Within r²SCAN, tetragonal ordered MgIn₀.₇₅Ga₀.₂₅ in P4/mmm, no. 123 is found to have a lattice constant a of 3.207 Å, a lattice constant c of 16.88 Å, a density of 4.891 g/cm³ and a mean distance to the nearest neighbour of 3.062 Å.
tetragonal Rh₃Nb₂Mg in P4/mmm, no. 123 was studied in optB88-vdW, where its density of states within about 0.2 eV of the Fermi level equals 0.888 states/eV per atom.
Within DFT-LDA, trigonal ordered Ga₀.₂₅In₀.₇₅As in P3̄m1, no. 164 (remark: doubtful) is found to have a density of states within about 0.2 eV of the Fermi level of 0.429 states/eV per atom.
Within r²SCAN, cubic ordered Sr₀.₅Ca₀.₅Sc₂O₄ in F4̄3m, no. 216 ((110) plane strained biaxially by +1.5%) is found to have a volume of 14 Å³ per atom.
Within HSE, trigonal In₃BP₃Sb in P3m1, no. 156 is found to have a formation energy of 0.2 eV per atom.
monoclinic PbSnGe₃Si₃ in Pm, no. 6 ((001) plane strained biaxially by +0.8%) was studied in r²SCAN, where its energy relative to the unstrained cell equals 1.480 meV/atom and its mean in-plane stress, positive in tension equals 1.167 GPa.
orthorhombic AuIr₂Cr₃Zr₆ in Cmmm, no. 65 was studied in AM05, where its magnetic moment equals 0.2 μB per atom.
NaKSe in P4/nmm was studied in PET-OMat-S (machine-learned potential), where its volume equals 32 Å³ per atom. Experiment gives NaKSe (Pnma) a volume of 28.00 Å³/atom (diffraction).